Simulation summary

| crystal | symmetry | system | theory | remark | calculated band gap [eV] | experiment |
|---|---|---|---|---|---|---|
| Pb2BiTaO6 | Amm2 | +3% biaxial strain in the (100) plane | HSE06@PBE | - | 2.84 | - |
| Fe₉PtPd₂ | P4/mmm | -0.5% biaxial strain in the (001) plane | DFT (PBEsol) | - | 0.00 | - |
| SnWO₅ | Pmc2₁ | +2% biaxial strain in the (100) plane | DFT (PBEsol) | - | 1.99 | - |
| ordered CsI₀.₅Br₀.₅ | Fm3̄m | +0.8% biaxial strain in the (001) plane | DFT (PBE) | - | 3.80 | - |
| Zr₃VO₈ | Pm3̄m | at 4 GPa | r2SCAN meta-GGA | - | 0.00 | - |
| MgTiO3 | Pm-3m | - | HSE06 hybrid DFT | - | 2.98 | MgTiO3 (R-3): band gap 3.7 eV (298 K) |
| CsRbSr₂Cl₆ | Amm2 | +1% biaxial strain in the (001) plane, other dimensions held | HSE06@PBE | - | 6.55 | - |
| PtPd | Fd3̄m | - | DFT-LDA | - | 0.00 | - |
| TiMoSe4 | P-6m2 | on the lattice of WMoSe4 | rev-vdW-DF2 | - | 0.00 | - |
| galena (PbS) | - | -1% biaxial strain in the (001) plane | GW (G0W0 from PBE) | - | 0.76 | unstrained PbS (Fm-3m): band gap 0.41 eV (powder, diffuse reflectance) |
| ScRh6C2S2 | Pm | +3% biaxial strain in the (100) plane, other dimensions held | TPSS | - | 0.00 | - |
| NaMnBi | P4/nmm | -0.75% biaxial strain in the (110) plane | TASK | - | 1.44 | - |
| HfPtSe4 | P2/m | +1.5% uniaxial strain along [001] | HSE03 | - | 0.40 | - |
| ScGaAlN3 | P3m1 | - | HSE06 hybrid DFT | - | 3.76 | - |
| LuCl₃ | - | two-dimensional (2D) nanosheet | HSE06 hybrid DFT | - | 6.86 | - |
| SnGe₂Si₃N₈ | C2/m | +1.2% uniaxial strain along [100] | HSE06@PBE | - | 2.37 | - |
| MoReTe4 | - | sheet | PW91 | - | 0.00 | - |
| Hf2S3O | P21 | - | DFT (PBEsol) | - | 1.23 | - |
| B3 MgS | - | +0.75% uniaxial strain along [111] | GW (G0W0 from LDA) | - | 5.01 | - |
| CuGe₂Pb₃O₆ | P4mm | - | HSE06 hybrid DFT | doubtful: a missing or small moment may come from starting with too little spin, or none | 0.00 | - |
| MgZnSi2N4 | Pc | at 5 GPa | DFT-LDA | - | 3.93 | - |
| AlGa3O6 | Cm | -1% biaxial strain in the (010) plane | PBE0@PBE | - | 5.33 | Al0.5Ga1.5O3 (alloy, monoclinic beta, C2/m): band gap 5.15 eV (film, XPS energy loss onset) |
| Li2GeWO6 | P4/m | - | PBE+U | - | 1.51 | - |
| InGaSeTe | P4mm | - | optB86b-vdW | - | 0.00 | - |